First-principles data

crystal, case, experiment, theory, mean atomic volume [Å³/atom]
delta-titanium nitride, +0.75% isotropic strain within the (001) plane, unstrained TiN (Fm-3m): volume = 9.51 Å³/atom (diffraction), PBE, 10